First-principles data

| compound | space group | system | theory | remark | highest optical phonon frequency at Γ [cm^-1] | experiment |
|---|---|---|---|---|---|---|
| PbCdSn2S4 | P2/m | - | MACE-MPA-0 (machine-learned potential) | without LO-TO splitting | 244 | - |
| Ba2ScRuO6 | R-3m | on the lattice of Ba2LaRuO6 | DFT-r2SCAN | without LO-TO splitting | 600 | - |
| IO2F | Cc | +3% biaxial strain in the (010) plane | HSE06+D3(BJ) | doubtful: it relaxed to a cell whose proportions differ from the given one's by over 8%; without LO-TO splitting | 923 | - |
| wolframite-type MgWO4 | P2/c | +2.25% shear strain between [100] and [010] | DFT-PBEsol | without LO-TO splitting | 903 | unstrained MgWO4 (wolframite, P2/c): highest zone-centre phonon = 916.8 cm⁻¹ (single crystal, Raman scattering) |